{"compound": "CaMgScWO6", "space_group": "Cm, #8", "method": "SevenNet-0 (machine-learned potential)", "volume [Å³ per atom]": 12}
{"compound": "intermetallic Mg4LaY", "space_group": "F-43m, #216", "system": "biaxially strained by -3% in the (110) plane", "method": "r²SCAN", "remark": "without LO-TO splitting", "top optical phonon [cm⁻¹]": 339}
{"compound": "intermetallic Ti2ZrZn", "space_group": "P4mm, #99", "method": "vdW-DF3-opt2", "volume [Å³ per atom]": 17}
{"compound": "calcium gallium hydride CaGaH5", "space_group": "P21, #4", "system": "biaxially strained by +3% in the (001) plane", "method": "SevenNet-l3i5 (machine-learned potential)", "remark": "without LO-TO splitting", "top optical phonon [cm⁻¹]": 1943}
{"compound": "LiAgIn2Se4", "space_group": "I-4", "method": "PBEsol", "elastic constant C33 [GPa]": 53.40, "elastic constant C44 [GPa]": 19.70, "highest zone-centre vibration of the computed cell [cm⁻¹]": 333.6, "Poisson's ratio (Hill average)": 0.351, "longitudinal speed of sound in a polycrystal [km/s]": 3.392, "transverse speed of sound in a polycrystal [km/s]": 1.625}
{"compound": "Y2Pt2Ag", "space_group": "Immm", "method": "PET-OMat-S (machine-learned potential)", "bulk modulus [GPa]": 103}
{"compound": "magnesium vanadium oxide MgVO3", "space_group": "Cmcm, #63", "system": "biaxially strained by +1.6% in the (100) plane", "method": "HSE06", "net moment [μB per atom]": 0.2}
{"compound": "wolframite-type InVO4", "space_group": "P2/c", "system": "+1.5% biaxial strain in the (100) plane, other dimensions held", "method": "r²SCAN", "mean distance to the nearest neighbour [Å]": 1.841, "shortest distance from In to its first shell of neighbours [Å]": 2.097, "longest distance from In to its first shell of neighbours [Å]": 2.335}
{"compound": "Sr2SbBr", "space_group": "R-3m, #166", "method": "PBE0", "calculated band gap [eV]": 2.2}
{"compound": "InAsS4", "space_group": "I-4, #82", "method": "PBEsol", "shear modulus (Hill average) [GPa]": 10.51, "Young's modulus (Hill average) [GPa]": 26.40, "elastic constant C11 [GPa]": 30.00, "elastic constant C12 [GPa]": 4.46, "elastic constant C13 [GPa]": 17.86}
{"compound": "strontium cadmium sulfide SrCd3S4", "space_group": "P4/mmm, #123", "method": "PBEsol", "remark": "without LO-TO splitting", "top optical phonon [cm⁻¹]": 293}
{"compound": "HfTi3Si2C6", "space_group": "P3m1", "method": "PBEsol", "remark": "doubtful", "mean electron mass [electron masses]": 0.71}
{"compound": "SnGeCO6", "space_group": "P312", "method": "PBEsol", "energy of formation [eV per atom]": -0.9}
{"compound": "3C-SiC", "space_group": "F-43m", "system": "+1.5% biaxial strain in the (110) plane", "observed": "unstrained SiC (F-43m): volume = 10.35 Å³/atom (diffraction)", "method": "PET-MAD-S 1.6 (machine-learned potential)", "volume [Å³ per atom]": 11}
{"compound": "Al2Ga2N2PAs", "space_group": "Fmm2", "method": "HSE06", "density of states within about 0.4 eV of the Fermi level [states/eV per atom]": 0.070, "energy of mixing from Ga4N2PAs and Al4N2PAs in the I-42m structure [meV/atom]": -5.927}
{"compound": "ordered CdSe0.2Te0.8", "space_group": "R3m, #160", "method": "PBEsol", "elastic Debye temperature [K]": 163.7}